DFT results

r2SCAN+U+rVV10 predicts that Li2MnSnCl8 (P2/m, monoclinic) has an energy of formation of -1.54 eV/atom.
r2SCAN+rVV10 gives Fr4Ca3Br10 (I4/mmm, tetragonal) a nearest neighbours (Ca–Br) of 2.83 Å and a nearest neighbours (Fr–Br) of 3.64 Å.
r²SCAN predicts that Nb2Rh3In (P4/mmm, tetragonal) has an electrons per atom (filled shells, Nb 4d) of 4.0, a band centre from the Fermi level (filled shells, Nb 4d) of -2.55 eV, an electrons per atom (filled shells, Rh 4d) of 8.3, a band centre from the Fermi level (filled shells, Rh 4d) of -2.84 eV, an electrons per atom (filled shells, In 5s) of 1.0 and a band centre from the Fermi level (filled shells, In 5s) of -6.77 eV.
r²SCAN predicts that Ni2Ge (Pnma) has an absorption of a small sphere in water (400 to 700 nm) of 19 μm²/μm³ and an absorption of a small sphere in water (700 to 1350 nm) of 5.6 μm²/μm³.
r2SCAN+rVV10 gives Rb2TiI4Br2 (C2/m, monoclinic) an electron density of states mass of 5.5 m_e, an effective density of conduction states at 300 K of 3.2e+20 per cm³, a distance to the next conduction band of 0.07 eV, a hole mass of 1.4 m_e, a hole density of states mass of 3.3 m_e and an effective density of valence states at 300 K of 1.5e+20 per cm³.
r²SCAN predicts that CaZnGe2N4 (I-4, tetragonal) has an electron density of states mass of 0.21 m_e, an effective density of conduction states at 300 K of 2.4e+18 per cm³, a distance to the next conduction band of 1.57 eV, a hole mass of 2.7 m_e, a hole density of states mass of 3.9 m_e and an effective density of valence states at 300 K of 1.9e+20 per cm³.
r²SCAN gives CaPt5P (P4/mmm, tetragonal) a resistivity times mean free path along worst axis of 19.8 ×10⁻¹⁶ Ω m².
r²SCAN gives Rh2GeP (Pmc21) a mean Bader basin volume (Rh) of 15.3 Å³, a mean Bader basin volume (Ge) of 13.1 Å³ and a mean Bader basin volume (P) of 14.4 Å³.
r²SCAN predicts that Sc4AuPSe2 (P2/m) has an elastic constant (C11) of 141 GPa, an elastic constant (C12) of 49.0 GPa, an elastic constant (C13) of 73.6 GPa, an elastic constant (C22) of 151 GPa, an elastic constant (C23) of 66.6 GPa and an elastic constant (C33) of 122 GPa.
r²SCAN predicts that PdCu2Ga8 (C2/m, monoclinic) has a width of hyperbolic range of 0.00 eV and a mean interband ε2 from 800 to 2500 nm of 83.
r2SCAN+rVV10 predicts that molybdenum(IV) sulfide (P6_3/mmc, hexagonal) has a gap slope with pressure of -40.0 meV/GPa, a calculated gap slope with log volume of 1.22 eV, a calculated least direct gap slope with log volume of -0.96 eV and a hydrostatic bulk modulus of 30.5 GPa. Experimentally, MoS2 (P63/mmc) has a bulk modulus of 53.4 GPa (powder, energy-dispersive synchrotron XRD in a diamond anvil cell). Experimentally, MoS2 (phase not stated) has a pressure slope of the gap of 23.8 meV/GPa (monolayer, 298 K, photoluminescence peak shift, free-standing, direct).
r2SCAN shifted to the HSE06 gap predicts that NH4Li2Be2F7 (Pnma) has an onset of direct absorption at 1 per μm of 9.81 eV, a calculated onset above band gap of 0.20 eV, an onset of direct absorption at 10 per μm of 10.36 eV, a direct absorption at 589 nm of 0.00 per μm and an efficiency of an ideal solar cell 0.5 μm thick by direct absorption of 0.0 %.
HSE06 predicts that Ti3Pd2Cu2As4 (Pm, monoclinic) has a calculated band gap of 0.00 eV.
HSE06 predicts that Cs2Mn(SeO4)2·6H2O Tutton's salt has a calculated band gap of 4.35 eV.
r2SCAN+rVV10 predicts that CsPHS3 (Cm, monoclinic) has an electrons per atom (filled shells, Cs 5p) of 6.0, a band centre from the valence band top (filled shells, Cs 5p) of -7.44 eV, an electrons per atom (filled shells, P 3p) of 2.9, an electrons per atom (filled shells, H 1s) of 0.6, a band centre from the valence band top (filled shells, H 1s) of -6.01 eV and an electrons per atom (filled shells, S 3p) of 4.7.
r²SCAN predicts that CaPaWO6 (P-31c, trigonal) has an effective density of valence states at 300 K of 1.1e+21 per cm³ and a distance to the next valence band of its spin of 0.00 eV.